First-principles data

AgHgF₆ in No. 2, neutral F monovacancy (site 3 of 3), supercell of 32 atoms | HSE06 hybrid DFT | density of states within about 0.4 eV of the Fermi level: 0.136 states/eV per atom
Hf₄PdGa in No. 124, Pd-site Pt, 1 out of 4 | r2SCAN+SOC | density of states within about 0.4 eV of the Fermi level: 0.982 states/eV per atom
RhPtAg in No. 129 | HSE06 hybrid DFT | density of states within about 0.4 eV of the Fermi level: 0.580 states/eV per atom
Ca₂Au₃InGa₄ in No. 115 | DFT (PBEsol) | density of states within about 0.4 eV of the Fermi level: 0.411 states/eV per atom
SrCa₂Au in No. 123, neutral Sr monovacancy, supercell of 32 atoms | AM05 | density of states within about 0.4 eV of the Fermi level: 0.842 states/eV per atom
Hf₄Co₇Ge₆ in No. 229, Co-site Nb (6-fold site), 1 out of 14 | HSEsol | density of states within about 0.4 eV of the Fermi level: 0.290 states/eV per atom
Ti7WSn2C4P2 in Aem2, far pair | HSE06 hybrid DFT | density of states within about 0.4 eV of the Fermi level: 0.328 states/eV per atom
PtNi3Al4 in I4/mmm, neutral Pt vacancy, 32-atom cell | SG4 | density of states within about 0.4 eV of the Fermi level: 0.439 states/eV per atom
FeCo₄Pd₅PtCu in No. 6 | r2SCAN+rVV10 | density of states within about 0.4 eV of the Fermi level: 0.722 states/eV per atom | spin polarisation near the Fermi level: -62.18 % | largest spin moment on one atom: 3.369 μB
Ag₃In in No. 139, In-site Ga, Ga doping level: 20% | OFR2 (remark: doubtful: the k-mesh, or the interpolation on it, may be too coarse) | density of states within about 0.4 eV of the Fermi level: 0.288 states/eV per atom
Rh3Cu in I4/mmm, neutral Cu vacancy, 32-atom cell | vdW-DF3-opt1 | density of states within about 0.4 eV of the Fermi level: 1.244 states/eV per atom
YPdZnGe₂ in No. 119, neutral Zn-on-Pd antisite, supercell of 25 atoms | HSE06 hybrid DFT | density of states within about 0.4 eV of the Fermi level: 0.205 states/eV per atom
RuIr₃ in No. 139, Ru-site Co, 1 out of 8 | HSE06 hybrid DFT | density of states within about 0.4 eV of the Fermi level: 0.617 states/eV per atom | spin polarisation near the Fermi level: -3.42 % | largest spin moment on one atom: 2.374 μB
Nb4Mo3Ru in Pmmm | BLYP | density of states within about 0.4 eV of the Fermi level: 0.625 states/eV per atom
Hf₃In₄ in No. 127 | DFT (PBEsol) | density of states within about 0.4 eV of the Fermi level: 0.673 states/eV per atom
Mo2CrRuN4 in P-3m1, C substituting for N (next to 3 Mo and 3 Ru), 1 in 16 | mBEEF | density of states within about 0.4 eV of the Fermi level: 0.547 states/eV per atom | spin polarisation near the Fermi level: -13.68 % | net spin moment of the cell: 11.4 μB | largest spin moment on one atom: 2.669 μB
Sr₄Bi₂Sb in No. 122, Sb-site Si, 1 out of 4 | r2SCAN meta-GGA | density of states within about 0.4 eV of the Fermi level: 0.720 states/eV per atom
ScZrBi in No. 139, neutral Sc monovacancy, supercell of 30 atoms | r2SCAN meta-GGA | density of states within about 0.4 eV of the Fermi level: 0.918 states/eV per atom
Ni3Cu in Imm2, neutral Cu vacancy, 36-atom cell | DFT (PBEsol) | density of states within about 0.4 eV of the Fermi level: 1.421 states/eV per atom | spin polarisation near the Fermi level: -54.16 % | net spin moment of the cell: 14.08 μB | largest spin moment on one atom: 0.598 μB
AuZn in No. 198, neutral H interstitial defect, supercell of 32 atoms | DFT (PBEsol) | density of states within about 0.4 eV of the Fermi level: 0.205 states/eV per atom
MnTe2 in Cmcm | optB88-vdW | density of states within about 0.4 eV of the Fermi level: 0.318 states/eV per atom | largest spin moment on one atom: 3.207 μB; vs measured: MnTe2 (cubic, Pa-3): ordered moment 5 μB (for Mn, 4.2 K)
Mg₂Rh₅GaB₂ in No. 127, Ga-site Pb, 1 out of 4 | DFT (PBEsol) | density of states within about 0.4 eV of the Fermi level: 0.271 states/eV per atom
Nb₄N₅ in No. 87, Nb-site Na, Na doping level: 6.25% | HSEsol | density of states within about 0.4 eV of the Fermi level: 0.117 states/eV per atom
Sr₂RhCoSi₂ in No. 115, neutral Sr monovacancy, supercell of 24 atoms | DFT (PBEsol) | density of states within about 0.4 eV of the Fermi level: 0.576 states/eV per atom
IrWO₅ in No. 38, neutral O monovacancy (next to 1 Ir and 1 W), supercell of 28 atoms | MS0 | density of states within about 0.4 eV of the Fermi level: 0.299 states/eV per atom
MnCo₃Se₄ in No. 215 | MS-B86bl | density of states within about 0.4 eV of the Fermi level: 0.774 states/eV per atom | spin polarisation near the Fermi level: -5.73 % | largest spin moment on one atom: 4.060 μB
Ca₂Pd₄ZnSb₃ in No. 115, neutral Pd monovacancy (site 1 of 3), supercell of 30 atoms | SCAN+rVV10 | density of states within about 0.4 eV of the Fermi level: 0.427 states/eV per atom
La₂AsSe in No. 15 | optPBE-vdW | density of states within about 0.4 eV of the Fermi level: 0.468 states/eV per atom
Nb3Te4 in P63/m | DFT (PBEsol) | density of states within about 0.4 eV of the Fermi level: 0.439 states/eV per atom
Fe₆MnCo₂ in No. 148 | r2SCAN meta-GGA | density of states within about 0.4 eV of the Fermi level: 0.595 states/eV per atom | spin polarisation near the Fermi level: -51.73 % | shear modulus (Hill average): 83.75 GPa | Young's modulus (Hill average): 214.3 GPa | highest zone-centre vibration of the computed cell: 297.8 cm⁻¹ | largest spin moment on one atom: 3.405 μB
D019 Fe₃Ga | rMS-RPBEl | density of states within about 0.4 eV of the Fermi level: 0.635 states/eV per atom | spin polarisation near the Fermi level: -38.11 % | largest spin moment on one atom: 2.398 μB; vs measured: Fe3Ga (Fm-3m): ordered moment 1.7 μB (for Fe)
Nb₂WMoSe₈ in No. 156, neutral Se monovacancy (site 7 of 8), supercell of 36 atoms | rMS-RPBEl | density of states within about 0.4 eV of the Fermi level: 0.368 states/eV per atom